First-principles data

r2SCAN meta-GGA predicts that Cu2InGaO4 (space group P-3m1) has a lattice parameter along the a axis of 3.138 Å and a cell parameter along the c axis of 11.59 Å.
DFT (PBEsol) gives arsenic on the gold site in AuMn2CrN (space group P2) (on 1 of 6 sublattice sites) a lattice parameter along the a axis of 3.873 Å, a b lattice parameter of 3.823 Å, a cell parameter along the c axis of 3.873 Å, a ⟨d<sub>NN</sub>⟩ (dopant site, 12-fold coordination) of 2.676 Å and a relative variation of the volume per atom of -2.148 %.
r2SCAN meta-GGA gives cadmium incorporated on the silver sublattice (site 3 of 3) in Ag<sub>2</sub>Cu (space group #12) (1 in every 24 substituted) a lattice parameter along the a axis of 4.094 Å, a b lattice parameter of 4.105 Å, a cell parameter along the c axis of 16.64 Å, a ⟨d<sub>NN</sub>⟩ (dopant site, 12-fold coordination) of 2.918 Å and a relative variation of the volume per atom of 0.409 %.
r2SCAN meta-GGA predicts that CaCoNiSi<sub>2</sub> (space group #119) has a lattice parameter along the a axis of 3.889 Å and a cell parameter along the c axis of 9.845 Å.
r2SCAN meta-GGA predicts that tellurium incorporated on the magnesium sublattice in MgC<sub>2</sub> (space group #136) (Te doping level: 25%) has a lattice parameter along the a axis of 4.100 Å, a cell parameter along the c axis of 5.102 Å and a relative variation of the volume per atom of 12.69 %.
HSE06 hybrid DFT predicts that tungsten incorporated on the silicon sublattice in Ba<sub>3</sub>SiO<sub>5</sub> (space group #140) (1 in every 4 substituted) has a lattice parameter along the a axis of 7.360 Å, a cell parameter along the c axis of 11.60 Å, a ⟨d<sub>NN</sub>⟩ (dopant site, 4-fold coordination) of 1.853 Å and a relative variation of the volume per atom of 4.762 %.
r2SCAN meta-GGA predicts that vanadium incorporated on the germanium sublattice in Cu<sub>2</sub>GeTe<sub>3</sub> (space group #8) (1 in every 5 substituted) has a lattice parameter along the a axis of 7.329 Å, a b lattice parameter of 12.67 Å, a cell parameter along the c axis of 4.225 Å, a ⟨d<sub>NN</sub>⟩ (dopant site, 4-fold coordination) of 2.643 Å and a relative variation of the volume per atom of -0.390 %.
r2SCAN meta-GGA gives WN<sub>2</sub> (space group #225) a lattice parameter along the a axis of 4.901 Å, a ⟨d<sub>NN</sub>⟩ of 2.122 Å and an average distance from W to its 8 nearest neighbors of 2.122 Å.
DFT (PBEsol) predicts that Fe substituting for Pd (site 1 of 3) in Pd3Ni (space group C2/m) (1 in 24) has a lattice parameter along the a axis of 5.344 Å, a b lattice parameter of 5.343 Å, a cell parameter along the c axis of 8.059 Å, a ⟨d<sub>NN</sub>⟩ (dopant site, 12-fold coordination) of 2.634 Å and a relative variation of the volume per atom of -0.642 %.
r2SCAN meta-GGA gives nitrogen incorporated on the boron sublattice in Mn<sub>2</sub>AlB<sub>2</sub> MAB phase (1 in every 10 substituted) a lattice parameter along the a axis of 2.894 Å, a b lattice parameter of 11.21 Å, a cell parameter along the c axis of 3.068 Å, a ⟨d<sub>NN</sub>⟩ (dopant site, 2-fold coordination) of 1.493 Å and a relative variation of the volume per atom of 11.68 %.
r2SCAN meta-GGA gives zinc incorporated on the gold sublattice in yuanjiangite (AuSn) (1 in every 16 substituted) a lattice parameter along the a axis of 4.371 Å, a cell parameter along the c axis of 5.537 Å, a ⟨d<sub>NN</sub>⟩ (dopant site, 8-fold coordination) of 2.829 Å and a relative variation of the volume per atom of -0.408 %.
r2SCAN meta-GGA gives Hf<sub>2</sub>TiMoN<sub>2</sub> (space group #38) a lattice parameter along the a axis of 3.159 Å, a b lattice parameter of 7.484 Å, a cell parameter along the c axis of 6.962 Å, a crystallographic density D<sub>x</sub> of 10.67 g/cm3, a ⟨d<sub>NN</sub>⟩ of 2.096 Å and a shortest interatomic distance of 2.034 Å.
r2SCAN meta-GGA gives SrAuCuSi<sub>2</sub> (space group #119) a lattice parameter along the a axis of 4.278 Å and a cell parameter along the c axis of 10.14 Å.
r2SCAN meta-GGA predicts that NiCu<sub>5</sub>Al<sub>6</sub> (space group #65) has a lattice parameter along the a axis of 4.124 Å, a b lattice parameter of 12.38 Å and a cell parameter along the c axis of 5.953 Å.
r2SCAN meta-GGA gives tin incorporated on the gallium sublattice in PdGaAl (space group #107) (1 in every 9 substituted) a lattice parameter along the a axis of 3.386 Å, a cell parameter along the c axis of 8.035 Å, a ⟨d<sub>NN</sub>⟩ (dopant site, 10-fold coordination) of 2.806 Å and a relative variation of the volume per atom of 2.490 %.
r2SCAN meta-GGA predicts that gallium incorporated on the zinc sublattice in SrZn<sub>2</sub>O<sub>3</sub> (space group #71) (1 in every 18 substituted) has a lattice parameter along the a axis of 3.333 Å, a b lattice parameter of 4.254 Å, a cell parameter along the c axis of 10.48 Å, a ⟨d<sub>NN</sub>⟩ (dopant site, 5-fold coordination) of 1.957 Å and a relative variation of the volume per atom of 0.681 %.
r2SCAN meta-GGA predicts that sulfur incorporated on the nitrogen sublattice (next to 6 Y) in YLuN<sub>2</sub> (space group #164) (S doping level: 5.56%) has a lattice parameter along the a axis of 3.435 Å, a cell parameter along the c axis of 16.85 Å, a ⟨d<sub>NN</sub>⟩ (dopant site, 6-fold coordination) of 2.616 Å and a relative variation of the volume per atom of 2.228 %.
When BeH2O2 (P212121) is measured, a = 4.526, b = 4.631, c = 7.019 Å (5 K, diffraction, on the paper's own axes). HSE06 hybrid DFT gives β-BeH<sub>2</sub>O<sub>2</sub> a lattice parameter along the a axis of 4.523 Å, a b lattice parameter of 4.651 Å and a cell parameter along the c axis of 6.967 Å.
r2SCAN meta-GGA gives ZrNbSi4 (space group F222) a lattice parameter along the a axis of 4.963 Å, a b lattice parameter of 8.537 Å, a cell parameter along the c axis of 8.780 Å, a crystallographic density D<sub>x</sub> of 5.293 g/cm3, a ⟨d<sub>NN</sub>⟩ of 2.595 Å and an average distance from Zr to its 14 nearest neighbors of 2.926 Å.
r2SCAN meta-GGA predicts that nickel on the copper site in CuRh5Sc2B2 (space group P4/mbm) (on 1 of 4 sublattice sites) has a lattice parameter along the a axis of 9.221 Å, a cell parameter along the c axis of 3.041 Å, a ⟨d<sub>NN</sub>⟩ (dopant site, 8-fold coordination) of 2.551 Å and a relative variation of the volume per atom of -0.118 %.
DFT (PBEsol) predicts that a film, in (110) orientation, of Ir<sub>2</sub>CoZn (around 8 Å in thickness) has a lattice parameter along the a axis of 3.808 Å, a b lattice parameter of 7.121 Å, a ⟨d<sub>NN</sub>⟩ of 2.511 Å and a thickness t measured between outermost atomic centres of 5.990 Å.
r2SCAN+D3(BJ) predicts that In<sub>2</sub>Ga<sub>4</sub>Te<sub>3</sub>S<sub>3</sub> (space group #8) has a lattice parameter along the a axis of 16.83 Å, a b lattice parameter of 3.931 Å, a cell parameter along the c axis of 10.18 Å, a crystallographic density D<sub>x</sub> of 5.046 g/cm3, a ⟨d<sub>NN</sub>⟩ of 2.482 Å and a β (conventional cell) of 105.3 °.
r2SCAN meta-GGA predicts that germanium incorporated on the arsenic sublattice in YFe<sub>4</sub>As<sub>2</sub> (space group #136) (1 in every 8 substituted) has a lattice parameter along the a axis of 7.579 Å, a cell parameter along the c axis of 3.721 Å, a ⟨d<sub>NN</sub>⟩ (dopant site, 6-fold coordination) of 2.463 Å and a relative variation of the volume per atom of 0.421 %.
r2SCAN meta-GGA predicts that iridium incorporated on the vanadium sublattice in rutile VO<sub>2</sub> (1 in every 8 substituted) has a lattice parameter along the a axis of 4.569 Å, a cell parameter along the c axis of 2.840 Å, a ⟨d<sub>NN</sub>⟩ (dopant site, 6-fold coordination) of 2.006 Å and a relative variation of the volume per atom of 1.622 %.